First-principles data

Q: What does PBEsol give for the (110) surface of zinc-blende SiGe (space group F-43m) (7.9 Å film, hydrogen-capped)?
A: The surface energy relative to the bulk and H2 molecules is 0.243 J/m².

Task: estimate the PBEsol result for N substituting for O (N_O) (site 1 of 7) in Mg3Zn4O7 (space group Cm, no. 8) (7.14% N).
Answer: lattice constant a 14.04 Å, lattice constant b 3.224 Å, lattice constant c 7.940 Å, mean distance from the doped site to its 4 nearest neighbours 1.979 Å and change in volume per atom 0.489 %

Q: What does LDA give for Mn substituting for Si (Mn_Si) in ordered Ge0.75Si0.25 (space group C2/m, no. 12) (1 in 12) (remark: doubtful)?
A: The net spin moment of the cell is 3 μB.

Q: What does LDA give for CdMg3Zn2O6 (space group P1, no. 1) (remark: doubtful: it includes the strain energy of another functional's geometry)?
A: The formation energy is -2.21 eV/atom.

Q: What does r2SCAN give for beta-TeO2 (space group Pbca) (remark: doubtful: it includes the strain energy of another functional's geometry)?
A: The formation energy is -1.11 eV/atom.
Experiment gives TeO2 (Pbca) a formation enthalpy of -77.1 kcal/mol, or -1.11 eV/atom (tellurite).

Task: estimate the PBEsol result for the (11-20) surface plane of Mg2PCl (space group P-6m2, no. 187) (6.7 Å film).
Answer: theoretical smallest direct gap 1.723 eV

Q: What does WC give for Y2GeSiO7 (space group Cm, no. 8) (remark: doubtful: it includes the strain energy of another functional's geometry)?
A: The formation energy is -2.95 eV/atom.

Task: estimate the HSE06 result for Sb substituting for Zn (Sb_Zn) (site 1 of 3) in BeZnO2 (space group P3m1, no. 156) (1 in 12) (remark: doubtful).
Answer: net spin moment of the cell 0.500 μB and largest spin moment on one atom 0.078 μB

Q: What does r2SCAN give for the (1 0 0) surface plane of β-CsCrCl3 (6.2 Å film) (remark: not the ground state)?
A: The surface energy is 0.14 J/m2.

Q: What does HSE06@PBE give for a neutral Se antisite on the Te site (Se_Te) (site 6 of 7) in ordered WSe0.25Te1.75 (space group P3m1, no. 156) (36-atom cell)?
A: The theoretical widest gap near the Fermi level is 0.950 eV and the theoretical gap between filled and empty levels is 0.950 eV.

Task: estimate the LDA result for Sn substituting for In (Sn_In) in CuPt-ordered In0.5Ga0.5Sb (space group R3m, no. 160) (14.3% Sn).
Answer: density of states within about 0.4 eV of the Fermi level 0.124 states/eV per atom

Q: What does LDA give for Fe substituting for Ni in TiNiCu (space group I4mm) (1 in 9)?
A: The substitution energy is 0.49 eV.

Q: What does PBEsol give for LaTiAl4 (space group P6/mmm)?
A: The density of states within about 0.2 eV of the Fermi level is 0.607 states/eV per atom.

Q: What does MACE-MPA-0 (machine-learned potential) give for the (11-20) surface plane of ordered Hg0.5Zn0.5Te (space group R3m, no. 160) (11.1 Å film)?
A: The surface energy is 0.11 J/m2.

Q: What does PBE+D3(BJ) give for an ultrathin sheet of alpha-Bi2Se3 (1 layer)?
A: The cleavage energy is 0.41 J/m2.

Q: What does r2SCAN give for an ultrathin sheet of VSe2 (space group P-3m1, no. 164) (1 layer) (remark: not the ground state)?
A: The work function is 5.01 eV.
Experimentally, VSe2 (P-3m1) has a work function of 5 eV (film, 1 layer, 300 K, synchrotron photoemission).

Q: What does PBE give for the (11-20) surface plane of hcp Lu (5.3 Å film)?
A: The work function is 3.01 eV.
Experimentally, Lu (P63/mmc) has a work function of 3.3 eV (experimental value quoted from Michaelson's 1977 compilation).

Q: What does PBE give for the (1 1 0) surface plane of zinc-blende AlSb (19.8 Å film)?
A: The ionization energy is 4.81 eV.
As measured, it has an ionisation energy of 5.22 eV (single crystal, (110) face, 2e+17 carriers per cm³, 300 K, p-type, photoemission threshold).

Task: estimate the PBE+D3 result for S substituting for Te (S_Te) (site 2 of 6) in CdZn5Te6 (space group P1, no. 1) (1 in 12).
Answer: theoretical widest gap near the Fermi level 0.786 eV and theoretical gap between filled and empty levels 0.786 eV

Task: estimate the PET-OMAD-S (machine-learned potential) result for InGa3AlAs5 (space group Cm, no. 8) (remark: without LO-TO splitting).
Answer: highest zone-center phonon frequency 347 cm-1

Q: What does LDA give for Sr2CoH6 (space group Fm-3m, no. 225) (remark: doubtful: it includes the strain energy of another functional's geometry)?
A: The formation energy is -0.78 eV/atom.

Q: What does LDA give for a neutral Au monovacancy (V_Au) in PdAu (space group R-3m, no. 166) (32-atom cell) (remark: doubtful)?
A: The density of states within about 0.4 eV of the Fermi level is 0.699 states/eV per atom.

Q: What does AM05 give for the (001) surface of W2MoSi6 (space group C222) (13.3 Å film) (remark: doubtful: it includes the strain energy of another functional's geometry)?
A: The surface energy is 2.38 J/m2.

Task: estimate the PBEsol result for Bi2O2Se (space group I4/mmm, no. 139).
Answer: volume 18.2 Å³/atom
When it is measured, the volume is 18.49 Å³/atom (diffraction).

Task: estimate the LDA result for a neutral Zn antisite on the Ni site (Zn_Ni) in ZrNi4Zn (space group F-43m, no. 216) (24-atom cell).
Answer: density of states within about 0.4 eV of the Fermi level 0.677 states/eV per atom

Task: estimate the PBEsol result for the (010) surface of Mg2Zn2STe3 (space group Cm) (8.5 Å film).
Answer: surface energy 0.29 J/m2

Task: estimate the PBEsol result for YLuSi2O7 (space group C2, no. 5).
Answer: hole mass (harmonic mean over directions) 2.569 m_e

Task: estimate the r2SCAN result for TaNb2CN2 (space group Pm, no. 6) (remark: doubtful: the average over energy may be far from the value at the Fermi level itself, and can even change the other way).
Answer: density of states within about 0.4 eV of the Fermi level 0.231 states/eV per atom

Q: What does HSE06@PBE give for the (11-20) surface of Al2PAs (space group P3m1) (11.8 Å film)?
A: The electron affinity is 3.62 eV.

Q: What does LDA give for a neutral P antisite on the As site (P_As) in Ga4P2AsSb (space group R3m, no. 160) (32-atom cell, from the pure elements) (remark: doubtful: it includes the strain energy of another functional's geometry)?
A: The formation energy is 0.02 eV.

Q: What does vdW-DF-C09 give for the (010) surface of WTiO4 (space group Cmmm) (6.9 Å film)?
A: The density of states within about 0.2 eV of the Fermi level is 0.740 states/eV per atom.

Task: estimate the PBEsol result for the (0 1 0) surface plane of Co2AgCu (space group Cm, no. 8) (7.7 Å film).
Answer: density of states within about 0.2 eV of the Fermi level 0.993 states/eV per atom, spin polarisation near the Fermi level -65.97 % and largest spin moment on one atom 1.802 μB